DFT results

crystal & space group & method & cell volume per atom [A^3/atom] & measured \\
\hline
ordered Sn₀.₂₅Ge₀.₅Si₀.₂₅Te₁.₂₅S₀.₇₅ & P1, triclinic & r2SCAN meta-GGA & 32.4 & - \\
Hf₂CoSn & P2₁/m, monoclinic & DFT (PBEsol) & 19.0 & - \\
NiFe₂Se₄ & C2/m, monoclinic & PET-OMat-S (machine-learned potential) & 16.6 & - \\
RuCoAl₂ & Cmmm, orthorhombic & SG4 & 12.3 & - \\
SrCaMgPSb & Cmc2₁, orthorhombic & HSE06 hybrid DFT & 28.6 & - \\
TaNi₅ & P2/m, monoclinic & SOGGA & 11.3 & - \\
Cd₂SnPbAs₂Sb₂ & C2, monoclinic & DFT (PBEsol) & 31.8 & - \\
SrMgAu₂Ga₂ & C2/m, monoclinic & r2SCAN meta-GGA & 21.4 & - \\
Pd₇CuAs₂ & I4/mmm, tetragonal & PET-OMAD-S (machine-learned potential) & 15.4 & - \\
Sc₃ZnO & Pm3̄m, cubic & DFT (PBEsol) & 16.0 & - \\
CuPbAsO4 & P-1 & r2SCAN meta-GGA & 15.3 & - \\
EuCu₂Si₂ & I4/mmm, tetragonal & DFT (PBEsol) & 15.9 & - \\
AuGaGeSe₄ & C2, monoclinic & DFT (PBEsol) & 24.1 & - \\
In₅AlAsP₃Sb₂ & Pm, monoclinic & r2SCAN meta-GGA & 28.2 & - \\
Sc₃HfTi₄N₈ & C2/m, monoclinic & r2SCAN meta-GGA & 10.5 & - \\
ordered Mg₁.₅Zn₁.₅La & R3m, rhombohedral & DFT (PBEsol) & 22.2 & - \\
Nb₃Ag₂ & Fmmm, orthorhombic & BEEF-vdW & 18.2 & - \\
Ti3Ga & Pm-3m & SG4 & 15.7 & Ti3Ga (P63/mmc): volume 16.54 Å³/atom (diffraction) \\
YNi₂Zn₄ & P4₂/mnm, tetragonal & MACE-MPA-0 (machine-learned potential) & 15.6 & - \\
ordered Fe₃Ga₂Si₂.₅Ge₁.₅ & Amm2, orthorhombic & DFT (PBEsol) & 12.7 & - \\
ordered CaPdAl₂Si₀.₅Ge₀.₅ & Amm2, orthorhombic & HSE06 hybrid DFT & 18.8 & - \\
Ti2SnS6 & P-31m & rev-vdW-DF2 & 20.3 & - \\
Ba₄Na₄Se₃SF₄ & I4mm, tetragonal & PET-MAD-S 1.6 (machine-learned potential) & 23.9 & - \\
SbAs3Se8 & Cm & r2SCAN+D3(BJ) & 25.5 & - \\